{"formula": "SrAuIn2Ge", "sg": "I4mm", "xc": "PET-MAD-S 1.6 (machine-learned potential)", "volume per atom [Å3/atom]": 25}
{"formula": "Fr₃CsBr₄I₄", "sg": "#38", "xc": "SOGGA", "hole eff. mass (directional harmonic avg.) [m_0]": 0.711}
{"formula": "ZrSnS₄", "sg": "#10", "xc": "HSE06+D3(BJ)", "electron band mass [m_0]": 0.39}
{"formula": "AgAuCu₂Sn₈", "sg": "#139", "xc": "SevenNet-l3i5 (machine-learned potential)", "polycrystalline shear modulus in the Voigt-Reuss-Hill approximation [GPa]": 5.26, "polycrystalline Young's modulus (Hill) [GPa]": 15.32, "C11 [GPa]": 82.10, "C12 [GPa]": 54.49, "C13 [GPa]": 48.85, "C33 [GPa]": 69.74}
{"formula": "CeIrSi₃", "sg": "#107", "xc": "SevenNet-0 (machine-learned potential)", "heat of formation [eV per atom]": -0.9}
{"formula": "CdZn₆S₇", "sg": "#160", "case": "+5.4% shear strain between [11-20] and [0001]", "xc": "DFT-HSE06", "mean nearest-neighbour distance [Å]": 2.358, "shortest S–X distance (X in the first shell) [Å]": 2.343, "maximum first-shell S–neighbour separation r_max [Å]": 2.538}
{"formula": "calcium indate (CaIn₂O₄)", "sg": "#63", "case": "+0.5% biaxial strain in the (100) plane", "xc": "DFT-PBEsol", "calculated minimum direct band gap [eV]": 1.738, "experiment": "unstrained CaIn2O4 (orthorhombic, Pnma): band gap = 3.88 eV (powder, diffuse reflectance)"}
{"formula": "w-indium nitride", "case": "-2.4% uniaxial strain along [11-20], other dimensions held", "xc": "DFT-PBEsol", "wavenumber of the lowest-lying optical phonon at the Brillouin zone centre (negative if imaginary) [1/cm]": 79.49}